Computed values

PET-OMAD-S (machine-learned potential) predicts that tetragonal GaS (#140) has a cell volume per atom of 19.9 Å3/atom. In experiments on GaS (P63/mmc), the volume is 21.57 Å³/atom (diffraction). LAK predicts that orthorhombic Pb<sub>2</sub>Si (#44) (-0.75% uniaxial strain along [100]) has a cell volume per atom of 36.2 Å3/atom.